{"formula": "nevskite (BiSe)", "sg": "P-3m1", "case": "Pb substituting for Bi (site 3 of 3), 5.56% Pb", "xc": "LDA", "remark": "doubtful", "net spin moment of the cell [μB]": 0.004, "largest spin moment on one atom [μB]": 0.001}
{"formula": "monoclinic Hf4 Se10 Ti1", "sg": "C2/m", "xc": "LDA", "remark": "doubtful: it includes the strain energy of another functional's geometry", "formation energy [eV/atom]": -1.33}
{"formula": "zinc-blende cuprous iodide", "xc": "r2SCAN", "volume [Å³/atom]": 27.3, "measured": "volume 27.74 Å³/atom (diffraction)"}
{"formula": "rhombohedral GST-124 (GeSb2Te4)", "sg": "R3m", "case": "neutral Sb vacancy (V_Sb) (site 2 of 2), 28 atoms/cell", "xc": "rev-vdW-DF2", "mean outward shift of the defect site's first shell of neighbours [Å]": -0.056, "largest shift of a host atom [Å]": 0.400}
{"formula": "GeSi2N4", "sg": "Pm", "xc": "r2SCAN", "theoretical widest gap near the Fermi level [eV]": 4.024, "theoretical gap between filled and empty levels [eV]": 4.024}
{"formula": "monoclinic Bi1 Sb1 Se1 Te2", "sg": "P21/m", "case": "isolated sheet, N = 2 layers", "xc": "SCAN", "ionization potential [eV]": 4.98}
{"formula": "monoclinic Ga1 In1 S3", "sg": "Cc", "xc": "r2SCAN", "remark": "doubtful", "hole mass (harmonic mean over directions) [m_e]": 0.886}
{"formula": "cobalt monoaluminide (CoAl)", "case": "film, in (100) orientation,, film thickness ~8 Å, plane indexed on the ordered lattice, Ge replacing the outermost Al atoms", "xc": "LDA", "remark": "doubtful", "work function [eV]": 4.78}
{"formula": "monoclinic O8 Si1 Sn2 Zr1", "sg": "Cm", "xc": "PBE", "electron effective mass [m_e]": 1.15}
{"formula": "vanadium(IV) sulfide (VS2)", "case": "neutral S vacancy (Vac_S) in a sheet, V-rich case, periodic cell with 36 atoms", "xc": "SevenNet-l3i5 (machine-learned potential)", "formation energy [eV]": -0.31}
{"formula": "monoclinic O8 Si1 Ti1 Zr2", "sg": "C2/m", "xc": "MACE-MPA-0 (machine-learned potential)", "volume [Å³/atom]": 11.2}
{"formula": "L12 AuAg3", "case": "(111) slab, 7.2 Å slab", "xc": "WC", "theoretical band gap [eV]": 0.00}
{"formula": "monoclinic Ga1 N5 Sc3 Y1", "sg": "Cm", "xc": "PET-MAD-S 1.6 (machine-learned potential)", "volume [Å³/atom]": 11.8}
{"formula": "Ag3As", "sg": "P63/mmc", "case": "(0001) surface, 9.6 Å film", "xc": "RPBE", "density of states within about 0.2 eV of the Fermi level [states/eV per atom]": 0.455}
{"formula": "rock-salt YBi", "sg": "Fm-3m", "case": "(001) surface, 12.7 Å film", "xc": "revPBE", "work function [eV]": 3.88}
{"formula": "tetragonal lanthanum aluminum oxide (LaAlO3)", "sg": "I4/mcm", "case": "(100) slab, 10.8 Å slab", "xc": "PW91", "electron affinity [eV]": 2.45}
{"formula": "rhombohedral Mg1 O2 Zn1", "sg": "R-3m", "case": "Au substituting for Zn (Au_Zn), biaxial ε∥ = -1.5% in (0001) ({111} in cubic indices), 25% Au", "xc": "HSE06", "theoretical widest gap near the Fermi level [eV]": 1.740, "theoretical gap between filled and empty levels [eV]": 1.740, "net spin moment of the cell [μB]": 1, "largest spin moment on one atom [μB]": 0.524, "measured": "Mg1 O2 Zn1 (alloy, P63mc): band gap 4.5 eV (film)"}
{"formula": "rhombohedral Al2 As1 P1", "sg": "R3m", "case": "(11-20) slab, 7.9 Å slab", "xc": "r2SCAN+D4", "remark": "doubtful: it includes the strain energy of another functional's geometry", "surface energy [J/m2]": 1.03}
{"formula": "face-centered cubic gold", "case": "(001) slab, 4.1 Å slab", "xc": "optB88-vdW", "surface energy [J/m2]": 1.17, "measured": "Au (Fm-3m): mean surface energy 1.41 J/m² (at melting point, in vacuum, zero creep)"}
{"formula": "rhombohedral In2 S1 Se1", "sg": "R3m", "xc": "PBE+D3(BJ)", "volume [Å³/atom]": 27.8}
{"formula": "tetragonal S1 Se2 Te1 Zn4", "sg": "I-42m", "case": "(100) slab, 5.7 Å slab", "xc": "HSE06@PBE", "electron affinity [eV]": 3.34}
{"formula": "CoFe", "sg": "Cmmm", "case": "(100) surface, 4.2 Å film", "xc": "LDA", "remark": "doubtful", "spin polarisation near the Fermi level [%]": -78.95}
{"formula": "chalcopyrite AgGaSe2", "sg": "I-42d", "case": "(110) surface, 6.4 Å film", "xc": "PBE", "ionization potential [eV]": 5.74}
{"formula": "hexagonal Ni2 Sb1 Te2", "sg": "P63/mmc", "xc": "rev-vdW-DF2", "lattice constant a [Å]": 3.920, "lattice constant c [Å]": 15.68, "density [g/cm³]": 7.872, "mean distance to the nearest neighbour [Å]": 2.583, "mean spacing of the layers [Å]": 7.838, "measured": "a = 3.909, c = 15.682 Å (diffraction)"}